Calculated properties

Calculations on the BeO(210) surface (Fm$\bar{3}$m) with DFT-r2SCAN (remark: perhaps lowered by a distortion) yield a γ$_{surf}$ of 0.5 J m⁻².

Calculations on the (210) surface of Pt3InN (Pm-3m) with DFT-r2SCAN yield a work function Φ of 5.2 eV.

In the lab, FeSe (P4/nmm) shows a bulk modulus of 31 GPa (high-resolution neutron powder diffraction). With r²SCAN+rVV10, we obtain for FeSe (I$\bar{4}$m2) a bulk modulus B of 59 GPa.

With RPBE, we obtain for RhPd$_{3}$ZnIn$_{3}$ (P4/nmm) a RPBE ΔE$_{ads}$(*H) of -0.35 eV.

When Sc2W3O12 (Pbcn) is measured, the volume is 18.19 Å³/atom (100 K, diffraction). With DFT-r2SCAN, we obtain for orthorhombic Sc$_{2}$W$_{3}$O$_{12}$ a V/N of 18 Å3/atom.

In experiments on LiBiO3 (Pccn), the band gap is 1.63 eV. Calculations on LiBiO$_{3}$ (R$\bar{3}$) with DFT-HSE06 yield a calculated band gap of 2.7 eV.

With DFT-r2SCAN, we obtain for the KNaTa$_{2}$O$_{6}$(110) surface (Fm$\bar{3}$m) a γ$_{surf}$ of 1.3 J m⁻².

Calculations on PdHfS$_{2}$ (P2$_{1}$/m) with DFT-r2SCAN yield an E$_{f}$ of -1.3 eV/atom.

Calculations on ZnBeTe$_{2}$ (I$\bar{4}$2d) with DFT-HSE06 yield a calculated E$_{g}$ (direct) of 2.83 eV.

With DFT-r2SCAN, we obtain for Na$_{3}$W$_{7}$N$_{12}$ (P$\bar{3}$1m) an E$_{f}$ of -0.6 eV/atom.

With DFT-r2SCAN, we obtain for Sr2NiSi2 (C2/m) a V/N of 25 Å3/atom.

With DFT-HSE06, we obtain for PtSbAs (Pca2$_{1}$) a calculated band gap of 0.4 eV.

Calculations on Li3Nb2VO6 (Cmcm) with DFT-HSE06 yield a calculated band gap of 1.9 eV.

With DFT-r2SCAN, we obtain for the Mg$_{12}$Zn$_{7}$Al$_{2}$(2$\bar{1}$$\bar{1}$1) surface (P$\bar{3}$) a γ$_{surf}$ of 0.8 J m⁻².

With the study of adsorption in HSE06 (starting from r²SCAN's structures), we obtain for the Cu$_{4}$BeSi$_{2}$S$_{7}$(010) surface (Cc) (slab: large) (remark: at this coverage) a hybrid-DFT (HSE06) adsorption energy for *H of -0.09 eV.

With DFT-PBEsol, we obtain for TiGe2O6 (C2/c) a bulk modulus B of 88 GPa.